Simulation summary

DFT-PBE gives CHf3N2 [Immm, No. 71] a formation energy per atom of -1.57 eV per atom.
DFT-PBEsol gives Al2RhTi [I4/mmm, No. 139] (remark: doubtful: it includes the strain energy of another functional's geometry) a formation energy per atom of -0.58 eV per atom.
SevenNet-l3i5+D3(BJ) (machine-learned potential) predicts that GeO6Zr2 [P-3m1, No. 164] has a formation energy per atom of -2.59 eV per atom.
r²SCAN+rVV10 gives zinc selenide [P4/nmm, No. 129] a formation energy per atom of -0.63 eV per atom. Measurements on ZnSe (zincblende, F-43m) find a formation enthalpy of -163.2 kJ/mol (300 K).
DFT-r2SCAN predicts that tungsten trioxide [P-421m, No. 113] has a formation energy per atom of -2.31 eV per atom. When WO3 (yellow, P21/c) is measured, the formation enthalpy is -840 kJ/mol (298 K).
DFT-r2SCAN gives TaTiW5Mo [R3m] a formation energy per atom of -0.06 eV per atom.
PBEsol+D3 gives cesium lithium sulfate [P63, No. 173] a formation energy per atom of -2.04 eV per atom.
SevenNet-0 (machine-learned potential) gives AlHgIn [F-43m, No. 216] a formation energy per atom of 0.14 eV per atom.
DFT (LDA) gives Si5Sn [P3m1, No. 156] a formation energy per atom of 0.10 eV per atom.
rSCAN predicts that NiSi2Ti [P4/mmm, No. 123] (remark: doubtful: it includes the strain energy of another functional's geometry) has a formation energy per atom of -0.47 eV per atom.
DFT-PBE gives PdNiGeSi [Pm] (remark: doubtful: it includes the strain energy of another functional's geometry) a formation energy per atom of -0.42 eV per atom.
DFT-r2SCAN gives Al3AsP2 [Imm2, No. 44] a formation energy per atom of -0.71 eV per atom.
DFT-PBEsol predicts that ordered Mg0.375Cd0.625S0.875Se0.125 [P3m1, No. 156] has a formation energy per atom of -0.92 eV per atom.
DFT-PBE predicts that CaMn9Si2 [I41/amd] has a formation energy per atom of -0.06 eV per atom.
DFT-PBE predicts that Co11Si5V4 [R-3m, No. 166] has a formation energy per atom of -0.40 eV per atom.
DFT-PBE predicts that CrO6W [P4/mmm, No. 123] (remark: doubtful: it includes the strain energy of another functional's geometry) has a formation energy per atom of -1.66 eV per atom.
r²SCAN+rVV10 gives FeS2Se2Ti2 [C2/m, No. 12] (remark: doubtful: it includes the strain energy of another functional's geometry) a formation energy per atom of -1.15 eV per atom.
SevenNet-0 (machine-learned potential) predicts that Hf5Zr3Si8 [C2] has a formation energy per atom of -0.87 eV per atom.
MACE-MPA-0 (machine-learned potential) gives GeInScTe4 [I-4m2, No. 119] a formation energy per atom of -0.48 eV per atom.
DFT-PBEsol predicts that Cu4NaSb2 [R-3m, No. 166] (remark: doubtful: it includes the strain energy of another functional's geometry) has a formation energy per atom of -0.09 eV per atom.
DFT-PBE predicts that Al2CoNi [Fm-3m, No. 225] has a formation energy per atom of -0.60 eV per atom.
PET-OMat-S (machine-learned potential) predicts that ordered In0.5Ga0.5P0.5Sb0.5 [P3m1, No. 156] has a formation energy per atom of -0.13 eV per atom.
optB88-vdW gives CoCuNi [P3m1] (remark: doubtful: it includes the strain energy of another functional's geometry) a formation energy per atom of 0.07 eV per atom.
SCAN gives TaMoW2 [Pmmm] a formation energy per atom of -0.10 eV per atom.
DFT-PBE gives β1-NiZn [P4/mmm, No. 123] a formation energy per atom of -0.25 eV per atom.
DFT-PBE predicts that Ga2La [P6/mmm, No. 191] has a formation energy per atom of -0.70 eV per atom. When it is measured, the formation enthalpy is -207 kJ/mol (298.15 K, liquid gallium solution calorimetry).
SCAN gives AlCdInO4 [R3m, No. 160] (remark: doubtful: it includes the strain energy of another functional's geometry) a formation energy per atom of -2.16 eV per atom.
PBE+U gives MnO16P4V3 [Pm, No. 6] a formation energy per atom of -2.62 eV per atom.
DFT-PBEsol predicts that GeO6Pb2Ru [I4/m, No. 87] has a formation energy per atom of -1.21 eV per atom.
DFT-PBEsol gives Mo5Ta3 [Pmmm, No. 47] a formation energy per atom of -0.12 eV per atom.
PBE+D3(BJ) predicts that HfS8TaW2 [P-6m2, No. 187] has a formation energy per atom of -1.10 eV per atom.
DFT (LDA) gives Al3N2P [P3m1] (remark: doubtful: it includes the strain energy of another functional's geometry) a formation energy per atom of -1.04 eV per atom.